r²SCAN run on lanthanum sulfide chloride (Pnma) finished: volume = 25 Å^3/atom; vs observed: LaSCl (Pbcm): volume = 28.01 Å³/atom (diffraction)